Simulation summary

Rb4Li2BiSb (Amm2), +1.5% strain applied along the [001] axis | GW (G0W0 from r²SCAN) | calculated energy gap: 1.34 eV
ZnGaAsS (R3m) | WC (remark: doubtful: it includes the strain energy of another functional's geometry) | formation enthalpy: -0.53 eV per atom
Ba3La (Pm-3m) | DFT-PBEsol | intrinsic resistivity at 300 K: 49.8 uOhm cm
MgYNiCu (F-43m) | DFT-PBEsol | lowest optical phonon frequency at Γ (imaginary shown as negative): 86.61 cm⁻¹ | e-ph coupling constant: 0.544 | 300 K electron mean free path: 4.837 nm
ZrInSn (Cmcm) | SevenNet-0 (machine-learned potential) | G_H: 12.53 GPa | VRH Young's modulus: 35.62 GPa | isotropic Poisson ratio (VRH): 0.421 | polycrystalline longitudinal elastic wave velocity v_l: 3.437 km s⁻¹ | polycrystalline transverse sound velocity: 1.270 km s⁻¹ | elastic Debye temperature θ_D: 150.7 K
Cs3OI (Pm-3m), on the lattice of Rb3OI | DFT-r2SCAN | average nearest-neighbor distance: 3.019 Å | avg. NN distance at the Cs site (2 neighbors): 2.788 Å
TlNbO3 (R3m) | WC | formation enthalpy: -2.12 eV per atom
SrIrGe2 (R-3m) | DFT-PBEsol (remark: without LO-TO splitting) | top zone-centre optical mode: 203 cm⁻¹
Co2FeSi (Fm-3m), uniaxial strain ∥ [001]: -3.6%, transverse dimensions constant | DFT-PBEsol | lowest optical phonon frequency at Γ (imaginary shown as negative): 216.9 cm⁻¹
Al4PAs2Sb (P-4m2) | r²SCAN-L | electron effective mass m*: 0.32 m_0
MgGaAlSeSTe2 (P1) | SevenNet-0 (machine-learned potential) | bulk modulus K: 27 GPa
SnGeSeTe (R3m) | PET-OMAD-S (machine-learned potential) | stiffness matrix element C44: 32.81 GPa | isotropic Poisson ratio (VRH): 0.247 | polycrystalline longitudinal elastic wave velocity v_l: 3.373 km s⁻¹ | polycrystalline transverse sound velocity: 1.955 km s⁻¹ | elastic Debye temperature θ_D: 217.1 K
KRbLi2ZrTe4 (P2) | DFT-HSE06 (remark: without LO-TO splitting) | top zone-centre optical mode: 362 cm⁻¹
InAl3PSb3 (R3m) | MS0 | calculated lowest direct bandgap: 0.748 eV
Ca8SnGeP2 (I4/mmm), at 3 GPa | DFT (LDA) | lowest optical phonon frequency at Γ (imaginary shown as negative): 84.93 cm⁻¹
AuAsO4 (I-4) | DFT-r2SCAN | atomic volume: 13.6 Å³/atom
Mg4Cd2TeSe5 (P1), -2% strain applied along the [001] axis | DFT-HSE06 | calculated lowest direct bandgap: 2.659 eV
Na2RhO2F (P-3m1) | DFT (LDA) | calculated energy gap: 1.35 eV
K2NaLiSe2 (P-4m2), in the K2NaLiS2 lattice | DFT-PBEsol | average nearest-neighbor distance: 2.840 Å | avg. NN distance at the Se site (4 neighbors): 2.692 Å
MgY2GeO6 (R-3) | DFT-HSE06 | atomic volume: 10.9 Å³/atom
Ba2ZnCdSn2 (C2/m) | SOGGA (remark: doubtful: it includes the strain energy of another functional's geometry) | formation enthalpy: -0.53 eV per atom
BeHgZnS3 (Imm2) | AFQMC | cohesive energy of the solid: 3.195 eV per atom
ScAgSe2 (P3m1) | SevenNet-0 (machine-learned potential) | G_H: 11.32 GPa | VRH Young's modulus: 31.71 GPa | stiffness matrix element C11: 75.52 GPa | stiffness matrix element C12: 38.79 GPa | stiffness matrix element C13: 42.40 GPa | stiffness matrix element C33: 78.96 GPa
SrSb2HfO6 (R3) | DFT-PBEsol (remark: doubtful) | hole eff. mass (directional harmonic avg.): 4.813 m_0
AgCNS (Cm) | DFT-HSE06 | atomic volume: 23.6 Å³/atom; vs experiment: AgCNS (C2/c): volume = 17.71 Å³/atom (diffraction)
BaScZn (P4/mmm) | PET-MAD-S 1.6 (machine-learned potential) | lowest optical phonon frequency at Γ (imaginary shown as negative): 44.74 cm⁻¹
InGa3As2Sb2 (Amm2) | PET-MAD-S 1.6 (machine-learned potential) | G_H: 30.62 GPa | VRH Young's modulus: 76.99 GPa | isotropic Poisson ratio (VRH): 0.257 | Vickers hardness (empirical model): 4.624 GPa | polycrystalline longitudinal elastic wave velocity v_l: 4.140 km s⁻¹ | polycrystalline transverse sound velocity: 2.367 km s⁻¹
TaPt (Cmcm), -1.5% biaxial strain in the (010) plane | DFT-HSE06 | calculated energy gap: 0.00 eV; vs experiment: unstrained TaPt (phase not stated): band gap = 0 eV (a metal, no gap)
NbIrPb (F-43m), in the NbIrSn lattice | DFT-r2SCAN | average nearest-neighbor distance: 2.687 Å | avg. NN distance at the Pb site (4 neighbors): 2.687 Å
Cs3Rb2LiSb2 (R-3m) | DFT (LDA) | calculated lowest direct bandgap: 0.876 eV
Ta8Al2SiGe (P422) | r²SCAN-L | average DOS within approximately ±0.4 eV of the Fermi level: 0.604 states/eV per atom | excess enthalpy over a mechanical mixture of I422 Ta4AlSi and I422 Ta4AlGe: -3.094 meV per atom
ReAlPb (I4mm) | DFT-HSE06 | atomic volume: 17.3 Å³/atom